compound; space group; case; method; calculated bandgap [eV]; expt.
Br₂CaO₄; Ccce; in the unit cell of SrO₄Br₂; BLYP+D3(BJ); 1.67; -
HP1-silicon disulfide; -; at 2 GPa; MS1; 3.42; -
tungsten monosulfide; I4₁md; -; WC; 0.00; -
Bi₃P₄S₄Sb; P1; -; HSE06+D3(BJ); 1.23; -
CuHfPdPt; Pmmm; -; HSE; 0.00; -
Cu₂GeSSe₂; Imm2; -; GGA-PBEsol; 0.00; -
GaIrTiZn; F4̄3m; -; HSE; 0.73; -
Au₃Ta; I4/mmm; -; HSE; 0.00; -
LaLuY2O6; Pm; -; DD-RSH-CAM; 6.66; -
CuLaSc₂; P4mm; -; HSE; 0.00; -
BaZn2AlSn; I4mm; -; HSE; 0.00; -
barium metaniobate; C2/m; -; RS-DDH; 5.75; BaNb2O6 (C2221): band gap = 3.84 eV (powder, diffuse reflectance)
N₂Zr₃; R3̄m; -; HSE; 0.00; -
Mg₅SeTe₄; I4̄m2; biaxially strained by -2% in the (001) plane; HSEsol; 2.91; -
IrNi₃; Pm3̄m; -; HSE; 0.00; -
Sb₂ScV₂Zr; I4mm; -; HSE12s; 0.00; -
Ag₄CaPd; F4̄3m; biaxially strained by -0.5% in the (111) plane; SCAN+rVV10; 0.00; -
germanium monoxide; P2₁3; -; vdW-DF3-opt2; 2.66; -
HfMo₄Zr; F4̄3m; -; SG4; 0.00; -
MoPd₄; R3̄m; +1.5% (0001) biaxial strain, out-of-plane dimension fixed; HSE; 0.00; -
AlAs₃Ga₂InSb; Amm2; biaxially strained by +1.5% in the (001) plane; HISS+SOC; 0.57; -
ScFBrI; R3m; -; HSE06+D3; 2.66; -
OsSSb; P2₁/c; -; DD-r2SCANH; 1.66; band gap = 1.2 eV (thermal gap, from data above 700 K, resistivity vs temperature)
Pb₆S₃Se₂Te; P3m1; -; HSE; 1.47; -
InGa7As8; R3m; on the lattice of InGa7P8; r²SCAN; 1.14; -
Na2PbGeSe4; Cm; +0.75% biaxial strain in the (010) plane; PBEsol+D3(BJ); 1.25; -
Ga₂SSe₂; Imm2; -; HSE12s; 2.51; -
Al₃Hf₂W; R3̄m; under uniaxial strain of +1.5% in the [0001] direction; r2SCAN+SOC; 0.00; -
SrAgCuGe2; I-4m2; -; GGA-PBEsol; 0.00; -
Ga2Te5; C2/m; -; r2SCAN+rVV10; 0.52; Ga2Te5 (I4/m): smallest direct gap = 1.36 eV (film, optical absorption corrected for scattering)
Cu₂S₃SeSnZn; P1; under uniaxial strain of +2% in the [010] direction; GW (G₀W₀@HSE06); 0.99; -
Rh₇Ru; Fm3̄m; -; HSE; 0.00; -